Calculated properties

1. SbGaSe2Te (No. 8): rVV10 electronic density of states near the Fermi level (within about 0.2 eV) 0.121 states/eV per atom
2. silver orthotellurate (No. 148): DFT (r2SCAN) conduction-band effective mass 0.57 mₑ
3. Ge3Te4 (No. 166): hybrid DFT (HSE06) (remark: doubtful) electronic density of states near the Fermi level (within about 0.2 eV) 0.515 states/eV per atom
4. Mg2GeO4 (I-42m): hybrid DFT (HSE06) mean atomic volume 13 Å³/atom; vs observed: Mg2GeO4 (Fd-3m): volume 10.01 Å³/atom (diffraction)
5. Ba3ZrSnPbO9 (No. 156): DFT (PBEsol) (remark: doubtful) harmonic mean of the directional hole effective masses 1.135 mₑ
6. ordered In0.6Al0.4N (No. 44): DFT (r2SCAN) mean atomic volume 13 Å³/atom
7. Sc6Se5S (No. 189): DFT (r2SCAN) formation enthalpy -1.9 eV per atom
8. sodium tetrachloroindate (No. 82): MS2 (remark: doubtful: it includes the strain energy of another functional's geometry) formation enthalpy -1.4 eV per atom
9. Cu3AsS4 (I-42m), +3% uniaxial strain along [100]: HSE03 (remark: doubtful) calculated Eg^dir 0.972 eV; vs observed: unstrained Cu3AsS4 (I-42m): band gap 1.2 eV
10. Co2ZrGe2 (I4/mmm), -1.6% biaxial strain in the (110) plane: DFT (PBEsol) (remark: without LO-TO splitting) ω_max(Γ) 354 cm^-1
11. ordered In0.6Al0.4P0.4As0.6 (No. 44), strained +3% in shear between [100] and [001]: MACE-MPA-0 (machine-learned potential) (remark: without LO-TO splitting) ω_max(Γ) 378 cm^-1
12. IrRhCdAl (F-43m): DFT (r2SCAN) mean atomic volume 15 Å³/atom
13. La2SSeH2 (P-3m1): DFT (PBEsol) C13 48.83 GPa, C33 128.6 GPa, C44 57.56 GPa, Poisson's ratio (Voigt–Reuss–Hill average) 0.226, aggregate compressional wave velocity VP 5.114 km/s, aggregate shear-wave velocity VS 3.042 km/s
14. V5Mo (No. 123): hybrid DFT (HSE06) formation enthalpy 0.0 eV per atom
15. ordered In0.5Ga0.25Al0.25Sb0.75As0.25 (No. 1): MACE-MPA-0 (machine-learned potential) bulk modulus B0 47 GPa
16. Cs3LaIn2S6 (No. 8): DFT (PBEsol) (remark: without LO-TO splitting) ω_max(Γ) 268 cm^-1